[HSE06] rhombohedral NaZrTeSe (R3m, rhombohedral): volume = 25.0 A^3/atom
[r2SCAN] trigonal BaBeSi3O8 (P3, trigonal): magnetization M = 0.00 μ_B/atom
[r2SCAN with spin-orbit coupling] orthorhombic Pt3SeSBr2 (Imm2, orthorhombic): CB-edge spin splitting Δc from r2SCAN = 46 meV, r2SCAN spin splitting at the valence band maximum = 0.000 meV, linear spin-splitting coefficient at the valence band maximum (r2SCAN) = 0.01 eV Å, valence-band-edge valley splitting calculated with r²SCAN = 0.000 meV
[r2SCAN] tetragonal BaAg2GeS4 (I-42m, tetragonal): computed energy gap = 1.04 eV [expt.: band gap 2.02 eV (tetragonal)]
[r2SCAN, of the electrons alone, at long wavelengths] monoclinic TlAuHfTe3 (P21/m, monoclinic): index of refraction = 3.592, birefringence magnitude = 0.570
[r2SCAN+rVV10] LaIO4 (C2221): G = 29.5 GPa, elastic modulus = 75.5 GPa
[r2SCAN, of the electrons alone] RbNaCuI3 (Cmcm): birefringence magnitude = 0.077, index of refraction = 1.907
[G0W0 with spin-orbit coupling] orthorhombic Te2O3F2 (Pmn21, orthorhombic): computed energy gap = 5.79 eV
[r2SCAN] MnCoCuGe2 (Pmma): largest atom-resolved magnetic moment = 3.22 μB, μ_0M_s = 0.00 T, spin polarization ratio at the Fermi energy (absolute value) = 0.0 %, energy change from FM to the most stable non-FM ordering = -53 meV per magnetic atom
[PBEsol] orthorhombic NaAsS2 (Fdd2, orthorhombic): volume = 21.1 A^3/atom [expt.: NaAsS2 (P21/c): volume 23.00 Å³/atom (diffraction)]
[evGW0 from PBE] orthorhombic CaNH (calcium imide) (Pnma, orthorhombic): minimum direct band gap (evGW0) = 4.16 eV
[r2SCAN] orthorhombic LaPt (Cmcm, orthorhombic): computed energy gap = 0.00 eV [expt.: band gap 0 eV (a metal, no gap)]
[r2SCAN] orthorhombic Ba3Al2As4 (Pnma, orthorhombic): optical dielectric constant = 8.45, wavenumber of the lowest optical phonon at the Γ point = 41 cm^-1, top of the phonon spectrum at Γ with the LO–TO correction applied = 369 cm^-1, average frequency ω_avg of the polar lattice vibrations = 84 cm^-1
[PBEsol] hexagonal SrInSn (P63mc, hexagonal): ρ(300 K) = 89.3 μΩ cm
[r2SCAN] tetragonal Pd2Hg2In (P4/mbm, tetragonal): computed energy gap = 0.00 eV
[r2SCAN] trigonal Ta3ReTc2 (P-3m1, trigonal): volume = 16.0 A^3/atom
[HSE06] trigonal YSbSiO6 (P312, trigonal): computed energy gap = 5.91 eV
[r2SCAN] KFe2As2 (I4/mmm): largest atom-resolved magnetic moment = 2.86 μB, μ_0M_s = 0.00 T, spin polarization ratio at the Fermi energy (absolute value) = 0.0 %
[r2SCAN] tetragonal HfCdBi (P4/nmm, tetragonal): decomposition energy (negative if stable) = -6 meV atom⁻¹, D(EF) = 0.40 per eV per atom
[r2SCAN] orthorhombic YGa (Cmcm, orthorhombic): magnetization M = 0.13 μ_B/atom
[HSE06] triclinic PbPd(CO3)2 (P-1, triclinic): computed energy gap = 3.65 eV
[self-consistent phonons (a learned potential corrected by r2SCAN, on DFT's structure as the potential relaxed it when warm)] tetragonal LiSiBO4 (I-4, tetragonal), temperature: 300: lowest static phonon frequency in the supercell at room temperature (SCPH, r2SCAN-corrected potential) = 104 cm^-1, static ω of the softest cell-doubling phonon (T = 300 K, SCPH, r²SCAN-corrected ML potential) = 104 cm^-1, static frequency of the lowest Γ-point optical phonon at room temperature from SCPH with an r2SCAN-corrected potential = 259 cm^-1, static frequency of the softest zone-centre optic mode, when that mode is polar, from SCPH at room temperature using an r²SCAN-corrected interatomic potential = 259 cm^-1, anharmonicity score σ^A at room temperature from SCPH using an r2SCAN-corrected MLIP = 0.20, equilibrium volume at room temperature (SCPH, r2SCAN-corrected MLIP) = 9.56 A^3/atom [expt.: volume 9.29 Å³/atom (diffraction)]
[r2SCAN+rVV10] orthorhombic RbNb3O8 (Cmcm, orthorhombic): magnetization M = 0.00 μ_B/atom
[r2SCAN] orthorhombic Ti3Fe3CoAl (Pmm2, orthorhombic) (remark: the magnetic order is undecided): largest atom-resolved magnetic moment = 0.40 μB, μ_0M_s = 0.01 T, spin polarization ratio at the Fermi energy (absolute value) = 57 %, energy change from FM to the most stable non-FM ordering = 2 meV per magnetic atom
[r2SCAN] trigonal BaAlSn (P3m1, trigonal): calculated density = 4.81 g cm⁻³, decomposition energy (negative if stable) = 10 meV atom⁻¹, atomization energy per atom = 3.53 eV/atom, D(EF) = 0.44 per eV per atom
[r2SCAN+rVV10] tetragonal CsScI4 (I41/a, tetragonal): volume = 49.4 A^3/atom
[DD-r2SCANH with spin-orbit coupling] orthorhombic NaAlSeS (Pna21, orthorhombic): computed energy gap = 5.17 eV
[r2SCAN] tetragonal NaAlSiS4 (I-4, tetragonal): ε(0) = 6.0
[r2SCAN] monoclinic Rb3ReN3 (C2/m, monoclinic): computed energy gap = 1.79 eV
[PBEsol] hexagonal BaThAu2Sb2 (P-6m2, hexagonal): ΔEf = -0.92 eV/atom
[r2SCAN] WNiP2 (P63/mmc), (0001) surface, no spin: electron work function = 4.54 eV
[HSE06] Na3NbO4 (I-43m): computed Eg^dir = 5.75 eV